DFT results

MgZrO3 in I4/mcm was studied in GGA-PBE, where its formation energy per atom equals -2.78 eV per atom.
Within GLLB-SC, LiBO2 in I-42d (-1.5% uniaxial strain along [001], other dimensions held) is found to have a calculated minimum direct energy gap of 12.19 eV. Measurements on unstrained LiBO2 (P21/c) find an optical gap of 7.56 eV (vacuum-UV transmission cutoff).
Within PET-OMat-S (machine-learned potential), InBNSb in P3m1 (remark: without LO-TO splitting) is found to have an ω_max(Γ) of 812 cm-1.
PbZnS2 in P3m1 was studied in SevenNet-0 (machine-learned potential) (remark: doubtful: it includes the strain energy of another functional's geometry), where its formation energy per atom equals -0.53 eV per atom.
FePdB2 in Amm2 (+2.4% biaxial strain in the (001) plane, other dimensions held) was studied in PET-OMat-S (machine-learned potential), where its elastic strain energy equals 14.75 meV per atom and its mean biaxial stress (tension positive) equals 9.738 GPa.
TiNbCuRuAl4 in P-4m2 (-1.5% uniaxial strain along [100]) was studied in GGA-PBE, where its V/N equals 15.2 Å³/atom.
CuCoGeO4 in Imma was studied in r²SCAN, where its net magnetization equals 0.57 μB/atom.
InPS2 in P-6m2 was studied in GGA-PBE, where its density of states within about 0.2 eV of the Fermi energy equals 0.304 states/eV per atom and its average electron speed at the Fermi level equals 6.801 10⁵ m/s.
Within SevenNet-0 (machine-learned potential), B2NP in P3m1 is found to have a formation energy per atom of -0.31 eV per atom.
Within MACE-MPA-0 (machine-learned potential), violarite (FeNi2S4) in Fd-3m is found to have a V/N of 14.7 Å³/atom. In experiments on it, the volume is 15.14 Å³/atom (diffraction).
Within GGA-PBEsol, MgTiNi2Bi2 in R3m (-1% biaxial strain in the (0001) plane) (remark: doubtful: the gap is so narrow that the bands may be crossed or inverted) is found to have a calculated minimum direct energy gap of 0.493 eV.
Within RPBE, Ta3NiSi4 in Pm (-1.5% biaxial strain in the (001) plane) is found to have an elastic strain energy of 2.962 meV per atom and a mean biaxial stress (tension positive) of -2.285 GPa.
Within LDA, a two-dimensional crystal of InNbS3 is found to have a cell parameter a of 3.714 Å, a mean nearest-neighbour distance of 2.382 Å, a thickness d from the bottommost to the topmost atom of 6.226 Å, a distance from indium to the closest atom in its first coordination shell of 2.486 Å and a d_max from In to its first coordination shell of 2.732 Å.
Sn3SSe2 in P-3m1 (at 3 GPa) was studied in MACE-MPA-0 (machine-learned potential), where its V/N equals 25.4 Å³/atom.
Cd3Se2Te in P-3m1 was studied in PET-OMat-S (machine-learned potential), where its V/N equals 25.4 Å³/atom.
Within GGA-PBE, β-gallium nitride is found to have a formation energy per atom of -0.46 eV per atom. Experimentally, GaN (P63mc) has a formation enthalpy of -37.7 kcal/mol (standard heat of formation extracted from N2 equilibrium pressure curve, equilibrium N2 pressure).
Within HSE, La2ScAlO6 in I4/m is found to have a calculated band gap of 4.95 eV.
Within GGA-PBEsol, Ga4AsN3 in P-43m is found to have a calculated band gap of 0.00 eV.
SrCa6Si in P4/mmm was studied in SevenNet-0 (machine-learned potential) (remark: without LO-TO splitting), where its ω_max(Γ) equals 174 cm-1.
CuPt-ordered In0.5Ga0.5P in R3m was studied in mBJ, where its calculated minimum direct energy gap equals 1.502 eV. Measurements on In0.5Ga0.5P (R3m) find a band gap of 1.8 eV (spontaneously ordered sample, approximate value).
Mg4Cd3O7 in R-3m was studied in GGA-PBE, where its V/N equals 11.3 Å³/atom.
Within GFN1-xTB (tight binding), B3NP2 in Imm2 (+3% biaxial strain in the (100) plane, other dimensions held) (remark: doubtful) is found to have an effective mass of electrons of 0.74 m0.
ordered MoSe1.5Te0.5 in Imm2 (+1.5% biaxial strain in the (010) plane) was studied in PET-MAD-S 1.6+D3(BJ) (machine-learned potential), where its V/N equals 22.4 Å³/atom.
Within rev-vdW-DF2, Mn2P2S3Se3 in R3 (+3% biaxial strain in the (0001) plane, other dimensions held) is found to have a maximum spin magnetic moment on a single atom of 4.197 Bohr magnetons, an elastic strain energy of 14.09 meV per atom and a mean biaxial stress (tension positive) of 3.408 GPa. As measured, unstrained MnPS1.5Se1.5 (alloy, layered rhombohedral, MnPSe3 type, R-3) has an ordered moment of 4.37 μB (for Mn, 15 K, neutron magnetic PDF).